Li7O2I3 (space group I4/mmm, tetragonal) / DFT (PBEsol) / volume 16 A^3/atom
tetragonal perovskite KNbO3 / SevenNet-l3i5 (machine-learned potential) / volume 14 A^3/atom [observed: volume = 12.98 Å³/atom (diffraction)]
InGa3O6 (space group Cm, monoclinic) / SOGGA / volume 11 A^3/atom
Ag4Ge2Te5S (space group Cm, monoclinic) / r2SCAN meta-GGA / volume 30 A^3/atom
TaSi2 (space group Fddd, orthorhombic) / HISS / volume 14 A^3/atom [observed: TaSi2 (P6422): volume = 14.47 Å³/atom (diffraction)]
Cd3ZnSe4 (space group Amm2) / r2SCAN meta-GGA / volume 27 A^3/atom
WNbSiN (space group Pmm2, orthorhombic) / DFT (PBEsol) / volume 13 A^3/atom
FrPtF6 (space group R-3m, rhombohedral), (0001) in-plane biaxial strain of +1% / DFT (PBEsol) (remark: doubtful: two programs disagree under PBEsol) / volume 20 A^3/atom
rock-salt MgS (space group Fm-3m, cubic) / r2SCAN meta-GGA / volume 18 A^3/atom [observed: volume = 17.61 Å³/atom (diffraction)]
TaRu3In2 (space group P4/mmm, tetragonal) / DFT (PBEsol) / volume 16 A^3/atom
RuGa2 (space group Fddd, orthorhombic), (001) in-plane biaxial strain of +0.75% / r2SCAN meta-GGA / volume 14 A^3/atom
A15 Nb3Sb / DFT (PBEsol) / volume 18 A^3/atom [observed: volume = 18.24 Å³/atom (diffraction)]